Simulation summary

compound & space group & system & method & remark & result & experiment \\
\hline
hexagonal B2Mg & - & biaxial ε_∥ = -1.6%, (11-20) plane & PET-OMat-S (machine-learned potential) & - & volume 9 Å³/atom & unstrained B2Mg (P6/mmm): volume = 9.68 Å³/atom (diffraction) \\
CuAu-ordered GaAs0.5Sb0.5 & - & - & revPBE+D3(BJ) & - & volume 25 Å³/atom & - \\
rocksalt IRb & Fm-3m & - & GLLB-SC & - & hole mass (harmonic mean over directions) 1.301 m_e & - \\
galena (PbS) & Fm-3m & - & DFT (PBE) & - & theoretical band gap 0.3 eV & band gap = 0.41 eV (powder, diffuse reflectance) \\
α-Ti & P63/mmc & at 1.5 GPa & DFT (PBEsol) & - & resistivity from phonons at 300 K (in the basal plane) 51.22 μΩ cm; resistivity from phonons at 300 K (along c) 48.76 μΩ cm; electron-phonon coupling constant λ 0.645; electrons' mean free path at 300 K 2.583 nm & Ti (P63/mmc) at ambient pressure: resistivity = 45.35 μΩ cm (single crystal, in the basal plane, 273 K), resistivity = 48 μΩ cm (single crystal, along c, 273 K), electron–phonon coupling constant = 0.38 (by McMillan's formula, from Tc and Debye temperature, mu* = 0.13) \\
fcc Ir & Fm-3m & -3% biaxial strain in the (001) plane & GFN1-xTB (tight binding) & - & energy relative to the unstrained cell 35.67 meV/atom; mean in-plane stress, positive in tension -13.36 GPa & - \\
rocksalt ILi & - & - & DFT (LDA) & without LO-TO splitting & top optical phonon 173 cm-1 & ILi (Fm-3m): highest zone-centre phonon = 144 cm⁻¹ (film, far-infrared transmission) \\
C2HfNTi2 & P-3m1 & - & PET-OMat-S (machine-learned potential) & - & lowest optical phonon at the zone centre (negative if imaginary) 157.5 cm⁻¹ & - \\
tetragonal GeO2 & - & biaxial ε_∥ = +1.5%, (001) plane & DFT (PBEsol) & - & transverse speed of sound in a polycrystal 4.557 km/s; elastic Debye temperature 707.0 K & unstrained GeO2 (rutile, P42/mnm): transverse speed of sound = 4.9 km/s (298 K); unstrained GeO2 (tetragonal, P42/mnm): Debye temperature = 870 K \\
anhydrite (CaSO4) & Cmcm & - & DFT (r2SCAN) & - & lattice constant a 6.998 Å; lattice constant b 6.209 Å; lattice constant c 7.009 Å; density 2.969 g/cm³; mean distance to the nearest neighbour 1.621 Å & a = 6.24 Å (oC24, on the paper's own axes), density = 2.93 g/cm³ (anhydrite, pigment, specific gravity) \\
As3Ga2In & I-4m2 & - & DFT (PBEsol) & - & energy of formation -0.3 eV/atom & - \\
HfZrCN & P4/mmm & - & DFT (LDA) & - & density of states within about 0.2 eV of the Fermi level 0.236 states/eV per atom; mean Fermi velocity 8.453 10⁵ m/s & - \\